r2SCAN predicts that calcite CaCO3 (R-3c) has a calculated band gap of 5.8 eV. r2SCAN gives monoclinic Fe5As2Te2 (C2/m, #12) a calculated band gap of 0.0 eV. r2SCAN+rVV10 predicts that orthorhombic lanthanum aluminum telluride LaAlTe (Cmcm, #63) has a calculated band gap of 0.0 eV. HSE06 gives Ba2CeYTi2N6 (Cc) a calculated band gap of 2.1 eV. r2SCAN+rVV10 predicts that TlIn5GaO9F3 (P1) has a calculated band gap of 1.5 eV. GW (G0W0 from r2SCAN) predicts that orthorhombic lithium aluminum oxide LiAlO2 (Pmmn, #59) has a calculated band gap of 9.7 eV. HSE06 gives KAgGeF6 (P312) a calculated band gap of 5.0 eV. HSE06+D3 predicts that KGeP (R3m) has a calculated band gap of 1.4 eV. HSE06 predicts that trigonal Mg2O2Cl2 (P-3m1, #164) has a calculated band gap of 5.3 eV. HSE06 predicts that orthorhombic vanadium oxide V2O5 (Fdd2, #43) has a calculated band gap of 4.0 eV. As measured, V2O5 (layered bulk V2O5, Pmmn) has an optical gap of 2.35 eV (optical measurement from earlier literature). HSE06 gives monoclinic In2HgGe2Si3As4 (Cc, #9) a calculated band gap of 0.9 eV. r2SCAN predicts that rutile-type ZrO2 (P42/mnm) has a calculated band gap of 4.1 eV. In the lab, ZrO2 (phase not stated) shows a band gap of 5.8 eV (indirect). HSE06 gives cubic AlF3 a calculated band gap of 10.1 eV. Measurements on AlF3 (R-3c) find a band gap of 11.0 eV (approximate value). HSE06 gives monoclinic MgSi2O5 (C2/c, #15) a calculated band gap of 6.3 eV. vdW-DF-cx gives orthorhombic thorium cobalt silicide ThCo2Si (Cmcm, #63) a calculated band gap of 0.0 eV. HSE06 predicts that rhombohedral potassium molybdenum oxide K3MoO5 (R-3m, #166) has a calculated band gap of 2.6 eV.